{"compound": "ordered Hf0.25Ti0.75O2", "space_group": "P2", "method": "GFN1-xTB (tight binding)", "average volume per atom [Å³/atom]": 9.7}
{"compound": "NdMn4Al8", "space_group": "I4/mmm", "method": "GGA-PBE", "average volume per atom [Å³/atom]": 15.5}
{"compound": "CuAu-I Al0.5Ga0.5As", "system": "-3% biaxial strain in the (110) plane", "method": "r²SCAN", "average volume per atom [Å³/atom]": 22.0}
{"compound": "PtCuAl4", "space_group": "Cmmm", "system": "at 9 GPa", "method": "GGA-PBEsol", "average volume per atom [Å³/atom]": 15.6}
{"compound": "MoReS2Te2", "space_group": "P3m1", "system": "+0.8% uniaxial strain along [0001]", "method": "PBE+D3(BJ)", "average volume per atom [Å³/atom]": 20.1}
{"compound": "PbSe", "space_group": "Cmcm", "method": "GFN1-xTB (tight binding)", "remark": "doubtful: it relaxed to a cell whose proportions differ from the given one's by over 8%", "average volume per atom [Å³/atom]": 25.9, "measured": "PbSe (Fm-3m): volume = 28.71 Å³/atom (diffraction)"}
{"compound": "In6GeS", "space_group": "P-6m2", "method": "GGA-PBE", "average volume per atom [Å³/atom]": 31.4}
{"compound": "Sb2Se2Te", "space_group": "R-3m", "method": "PET-OMat-S+D3(BJ) (machine-learned potential)", "average volume per atom [Å³/atom]": 28.2, "measured": "Sb2Se2Te (R3m): volume = 28.79 Å³/atom (diffraction)"}